IrNiEr (Imma), (1 2 1) slab, no spin by DFT (r2SCAN) -> E_surf 2.00 J/m^2
silver gallium sulfide (AgGaS2) (Pna21) by an optimally tuned hybrid with spin-orbit coupling -> calculated bandgap 2.79 eV [measured: AgGaS2 (Pna21): band gap 2.7 eV (nanostructure, 295 K, optical absorption)]
Zr3CTe (Pnma) by r2SCAN+rVV10 -> shear modulus 77 GPa, elastic modulus 196 GPa
scheelite-type CaMoO4 (I41/a), (001) surface by DFT (r2SCAN) -> electron affinity (semilocal DFT) 3.99 eV, semilocal IP 7.79 eV
AlInO3 (C2/m) by hybrid DFT (HSE06) -> magnetic moment per atom 0.00 Bohr magnetons per atom
Nd2S3 (Pnma) by HSE06+D3 (remark: 4f levels left out) -> calculated bandgap 1.16 eV [measured: Nd2S3 (phase not stated): band gap 2.65 eV]
Mg8Hg7PbSi16As32 (I-4) by HSEsol -> E_f -0.22 eV per atom
GaFeMgO4 (P4122), (1 0 0) slab by r2SCAN+U -> E_surf 1.80 J/m^2
AlSb3O6 (Cmc21) by r2SCAN with spin-orbit coupling -> VB-edge spin splitting Δv from r2SCAN 3 meV, r²SCAN spin-splitting energy ΔE at the CBM 52 meV, r2SCAN VBM valley splitting 0.000 meV
Ca2Te3O8 (C2/c) by DFT (r2SCAN) -> bulk modulus B0 28 GPa
Cu3Sc2Si (P63/mmc) by DFT (r2SCAN) -> volume per atom 14.7 Å³ per atom
Ni2YSi2 (I4/mmm) by DFT (r2SCAN) -> magnetic moment per atom 0.00 Bohr magnetons per atom
Be15MgTe8S8 (C2) by r2SCANh -> volume per atom 18.6 Å³ per atom
Th2Zn17-type Al2Fe15Sm2 (R-3m) by DFT (r2SCAN) (remark: 4f moments left out) -> magnetic moment per atom 1.94 Bohr magnetons per atom
Co8GaO16P3F4 (P1) by r2SCAN+U -> shear modulus 49 GPa, elastic modulus 129 GPa
Ta8Nb3W2 (P-1), (010) surface by DFT (r2SCAN) -> E_surf 2.83 J/m^2